Calculated properties

rhombohedral Sb2Te3 in R-3m, -1.6% uniaxial strain along [1-100] by optB88-vdW → strain-induced change in total energy 1.327 meV atom⁻¹, stress along the uniaxial loading direction (positive for tension) -0.783 GPa
tetragonal W4GeSi7 in #99 by DFT (PBEsol) → N(E) within ~0.4 eV of EF 0.144 states/eV per atom, G_VRH 192.8 GPa, Young's modulus (Voigt–Reuss–Hill average) 450.8 GPa, C11 486.7 GPa, C12 69.11 GPa, C13 100.7 GPa
hexagonal Ga2C in #194 by r2SCAN meta-GGA → theoretical density 6.135 g cm⁻³, avg. NN distance rNN 2.135 Å, a 3.220 Å, unit-cell parameter c 9.131 Å, average Ga-site bond length (3 nearest neighbors) 2.135 Å
tetragonal HfIrRh2 in #123 by r2SCAN meta-GGA → phonon resistivity ρph perpendicular to c at T = 300 K 10.73 μΩ·cm, ρph(300 K) along c 9.093 μΩ·cm, electron-phonon mass enhancement parameter λ 0.351, electron mean free path λ (300 K) 9.214 nm
YSbO4 in I41/a by r2SCAN+D3(BJ) → minimum optical phonon frequency ω_min at the Γ point (imaginary modes negative) 91.50 cm-1, orientationally averaged electronic relative permittivity εr,∞ 4.082, isotropically averaged refractive index n(λ → ∞) 2.021, birefringence Δn (ne − no) -0.036
rhombohedral Sr2RuGa in #160, P = 3 GPa by PET-OMAD-S (machine-learned potential) (remark: without LO-TO splitting) → highest optical phonon frequency at Γ 275 cm-1
hexagonal BaAuP in #194 by DFT (PBEsol) → theoretical density 8.156 g cm⁻³, avg. NN distance rNN 2.805 Å, a 4.358 Å, unit-cell parameter c 9.044 Å, average Au-site bond length (3 nearest neighbors) 2.516 Å [observed: a = 4.407, c = 8.998 Å (diffraction)]
trigonal Ru2Al3 in #164 by DFT (PBEsol) → atomic volume 15.2 A^3/atom
La3Pt6CuAu2 in C2/m by DFT (PBEsol) → ΔHf -0.67 eV/atom
LuPt2Al3 in P6/mmm by r2SCAN meta-GGA (remark: without LO-TO splitting) → highest optical phonon frequency at Γ 494 cm-1
trigonal SrCa2As2 in #164 by PET-OMAD-S (machine-learned potential) → G_VRH 21.15 GPa, Young's modulus (Voigt–Reuss–Hill average) 53.50 GPa, C11 71.08 GPa, C12 29.16 GPa, C13 28.57 GPa, C33 40.76 GPa
tetragonal LaCo2BGe in #107 by r2SCAN meta-GGA → atomic volume 15.3 A^3/atom
rhombohedral RbNa2YCl6 in #146 by HSE06 hybrid DFT → calculated energy band gap 6.78 eV
tetragonal NiAu3 in #123, biaxially strained by -1.5% in the (001) plane by rev-vdW-DF2 → N(E) within ~0.2 eV of EF 0.603 states/eV per atom, average vF 5.074 10⁵ m/s
orthorhombic GeSi5 in #44, P = 6 GPa by r2SCAN meta-GGA → minimum optical phonon frequency ω_min at the Γ point (imaginary modes negative) 116.9 cm-1, Tr(κL)/3 at 300 K 70.06 W/m·K, Tr(κL)/3 at 300 K with zero isotopic mass variance 77.14 W/m·K
tetragonal Ga3B4P7 in #119, biaxially strained by -1% in the (100) plane by MACE-MPA-0 (machine-learned potential) → atomic volume 14.7 A^3/atom